DFT results

1. La2GeBr2 (R-3m, No. 166): r²SCAN+D3(BJ) volume 33.6 Å³/atom
2. NiAs-type BaO, -1.6% isotropic strain within the (11-20) plane: CHGNet 0.3.0+D3(BJ) (machine-learned potential) volume 20.8 Å³/atom
3. Se2S (P1, No. 1), -1.2% isotropic strain within the (001) plane: HSE06+D3 volume 32.1 Å³/atom
4. BaCa2Zn11 (Immm, No. 71): GGA-PBEsol volume 18.4 Å³/atom
5. K5AgAs2 (R-3m, No. 166): PET-OMat-S+D3(BJ) (machine-learned potential) volume 31.4 Å³/atom
6. TaTi2 (P63/mmc, No. 194): GGA-PBEsol volume 16.5 Å³/atom
7. NbW3Co8 (P-4m2): SevenNet-l3i5 (machine-learned potential) volume 12.3 Å³/atom
8. Nb3VSe10 (Pm, No. 6), +2% isotropic strain within the (001) plane: BEEF-vdW volume 28.8 Å³/atom
9. Ba2ScAl3O8 (P3): GGA-PBEsol volume 15.6 Å³/atom
10. MnFePtCo (Imm2, No. 44), -2.4% uniaxial strain parallel to [100]: SevenNet-l3i5 (machine-learned potential) volume 12.0 Å³/atom
11. Nb3VSi2Sn2 (P-6m2): r2SCAN meta-GGA volume 18.5 Å³/atom
12. AsCu3 (Pm-3m, No. 221): SevenNet-l3i5 (machine-learned potential) volume 13.2 Å³/atom; vs measured: AsCu3 (P-3c1): volume = 13.48 Å³/atom (diffraction)
13. Cd2STe (R3m, No. 160): optPBE-vdW volume 31.2 Å³/atom
14. Ti2WAl2 (C2/m), at 5 GPa: BEEF-vdW volume 15.6 Å³/atom
15. murdochite-type Cu6PbO8, under an applied pressure of 6 GPa: r2SCAN meta-GGA volume 12.7 Å³/atom
16. Ag3Zn2F7 (I4/mmm, No. 139), under an applied pressure of 16 GPa: GGA-PBEsol volume 11.5 Å³/atom
17. Sc4AlC2Pb (P-6m2, No. 187): GGA-PBEsol volume 17.8 Å³/atom
18. Ag3AuCd2O8 (P-1, No. 2): GGA-PBEsol volume 12.3 Å³/atom
19. Lu2S3 (R-3m), +1% biaxial strain in the (0001) plane: HSE06+D3 volume 25.9 Å³/atom
20. Pd2GeS6 (C2/m, No. 12): rev-vdW-DF2 volume 19.3 Å³/atom
21. Mg3STe2 (Imm2): r2SCAN meta-GGA volume 29.5 Å³/atom
22. Ca2PbCl6 (P-31m), P-31m order with 33% unlike pairs: HSE06+D3 volume 29.8 Å³/atom
23. Sr3SnTe4 (Pmm2, No. 25), +2% uniaxial strain parallel to [001]: HSE06 hybrid DFT volume 37.0 Å³/atom
24. tetradymite-type Bi2Te2Se, +0.75% uniaxial strain parallel to [1-100]: DFT-LDA volume 31.3 Å³/atom